Calculated properties

Lu$_{12}$Zr$_{11}$PO$_{41}$N (No. 8), (211) facet by r²SCAN (remark: perhaps lowered by a distortion) -> specific surface energy 1.28 J/m^2
Ag$_4$CrSn$_3$Te$_8$ (No. 166), (11-20) facet by r²SCAN -> specific surface energy 0.34 J/m^2
ScMg$_5$ (No. 164) by r²SCAN -> E$_f$ -0.01 eV per atom
Mg2TiSn2Se8 (P212121) by r²SCAN -> B$_0$ 44 GPa
NiSnO3 (R3c) by HSE -> volume 10.9 Å3/atom
NaTlF$_4$ (No. 186) by r²SCAN -> rigidity modulus 22 GPa, Young's modulus of elasticity 58 GPa
Tl$_2$Cr$_3$O$_{12}$ (No. 148) by r²SCAN+U -> E$_f$ -1.37 eV per atom
ordered WSe$_{1.5}$S$_{0.5}$ (No. 8) by r²SCAN -> magnetic moment 0.00 μB per atom
Ag$_8$Ga$_7$MoTe$_4$S$_{12}$ (No. 1) by r²SCAN -> magnetic moment 0.00 μB per atom
MgSc$_2$NbN$_4$ (No. 65) by r²SCAN -> volume 10.9 Å3/atom
MnFe$_3$Si$_4$ (No. 146), (02-21) facet by r²SCAN -> specific surface energy 2.05 J/m^2
Li3TaSe4 (C2/c) by HSE -> calculated minimum direct band gap 1.74 eV, calculated band-gap energy (incl. SOC) 1.64 eV
Zr2O3S (P21) by r²SCAN -> B$_0$ 127 GPa
LaCuSi (No. 194) by r²SCAN -> volume 21.5 Å3/atom [experimental value: volume 21.41 Å³/atom (diffraction)]
Al$_3$BC (No. 185) by r²SCAN -> rigidity modulus 140 GPa, Young's modulus of elasticity 321 GPa
In6W2TeO18 (P321), neutral O vacancy by r²SCAN -> vacancy-induced change in total magnetic moment 0.00 Bohr magnetons
NaBC (No. 194), (0001) facet by r²SCAN (remark: may be polar) -> specific surface energy 1.77 J/m^2
Ta$_2$S$_3$ (No. 11) by r²SCAN -> volume 17.8 Å3/atom
LaYRh$_2$ (No. 38) by derived from r²SCAN, and from the RPA on the lowest face (on RPBE's orbitals, with r²SCAN's relaxation) -> shear modulus times atomic spacing, normalized by the random-phase approximation (RPA) surface energy 6.2
Hg$_6$Cd$_{11}$SnSe$_6$S$_{12}$ (No. 1), treated as non-magnetic by r²SCAN+rVV10 -> calculated density 5.98 g cm⁻³, atomisation energy per atom 2.64 eV per atom
Pb$_2$CdS$_3$ (No. 164) by r²SCAN+rVV10 -> magnetic moment 0.00 μB per atom
MoFe6As4 (I4mm) by r²SCAN -> B$_0$ 69 GPa
ZnIn$_2$SiN$_4$ (No. 31) by DD-RSH-CAM with spin-orbit coupling -> calculated band gap 2.63 eV
NaGeP (P63mc), (0001) surface by r²SCAN+rVV10 -> specific surface energy 0.65 J/m^2
Ba$_2$PtAu$_2$ (No. 63) by r²SCAN -> E$_f$ -0.81 eV per atom
CsAl2SbTe2 (P-4m2) by r²SCAN+rVV10 -> B$_0$ 34 GPa
Li$_6$MgTe$_4$ (No. 137), (201) facet, against: InP by r²SCAN+rVV10 -> VBM depth below vacuum (semi-local functional) 4.91 eV, χ (semilocal DFT) 1.91 eV
cupric fluoride (CuF$_2$) (No. 36), (010) facet by HSE06, as a correction to r²SCAN+rVV10 -> HSE06 ionization potential 10.37 eV, HSE06 electron affinity of the most stable surface 5.45 eV
Gd$_2$Th$_2$UO$_{10}$ (No. 71) by r²SCAN -> volume 13.6 Å3/atom
thallium(I) orthovanadate (Tl$_3$VO$_4$) (No. 173), (11-20) facet by r²SCAN -> specific surface energy 0.17 J/m^2
Mg$_{27}$Te$_{17}$Se$_6$S$_4$ (No. 216) by r²SCAN+rVV10 -> rigidity modulus 15 GPa, Young's modulus of elasticity 39 GPa
SrAu2Zn9 (I41/amd) by r²SCAN -> volume 16.7 Å3/atom